Calculated properties

When Sc$_{3}$Sn intermetallic (P6$_{3}$/mmc, No. 194) is calculated with DFT-LDA, the N(E) within ~0.2 eV of E$_{F}$ is 1.826 states/eV per atom. We ran SCAN+rVV10 on MnIn (P6/mmm) and found that its average volume per atom is 20.7 A^3/atom. When RbKNb2O6 (R3m) is calculated with HSE06 hybrid DFT, the calculated E$_{gap}$ is 3.86 eV. When the scandium gallium aluminum nitride Sc$_{3}$GaAl$_{2}$N$_{6}$ (P3m1, No. 156) (constrained to the In$_{3}$GaAl$_{2}$N$_{6}$ lattice) is calculated with evGW@r²SCAN, the calculated E$_{gap}$ is 4.54 eV. We ran HSE06 hybrid DFT on the zinc sulfide ZnS (P3m1, No. 156) (+1% biaxial strain parallel to (10-10)) and found that its length of lattice vector c is 31.65 Å, its density is 4.004 g/cc, its average distance from each atom to its closest neighbor is 2.353 Å, its min. Zn–1NN distance is 2.352 Å, its first-shell Zn bond distance (max.) is 2.367 Å and its out-of-plane strain normal to (10-10) is -0.785 %. In experiments on unstrained ZnS (wurtzite, P63mc), the density is 4.087 g/cm³ (298 K, artificial, 0.15% Fe total impurity). We ran HISS on Nb$_{2}$Fe intermetallic (I4/mcm, No. 140) and found that its lowest zone-center optical phonon frequency (negative if imaginary) is -228.8 1/cm. When ordered Cs$_{0.5}$Rb$_{1.5}$KTlTe$_{2}$ (Pm, No. 6) is calculated with PET-OMat-S (machine-learned potential), the lowest zone-center optical phonon frequency (negative if imaginary) is 14.02 1/cm. When scheelite-type SrMoO4 (I41/a) is calculated with DFT (PBEsol), the average volume per atom is 14.4 A^3/atom. When it is measured, the volume is 14.55 Å³/atom (diffraction). We ran HSE06 hybrid DFT on the rubidium beryllium chloride RbBeCl$_{3}$ (Cmc2$_{1}$, No. 36) (+2.4% [001] uniaxial strain) and found that its calculated E$_{g}$ (direct) is 6.773 eV. When TiCd$_{2}$ intermetallic (P4/nmm, No. 129) is calculated with DFT (PBEsol), the average volume per atom is 18.9 A^3/atom. We ran PET-MAD-S 1.6 (machine-learned potential) on ordered K$_{0.5}$Rb$_{0.5}$HF$_{2}$ (I422, No. 97) and found that its average volume per atom is 14.4 A^3/atom. We ran r2SCAN meta-GGA on the strontium lead sulfide Sr$_{4}$PbS$_{5}$ (I4/m, No. 87) (remark: doubtful) and found that its m$_{e}$* is 0.46 m_0.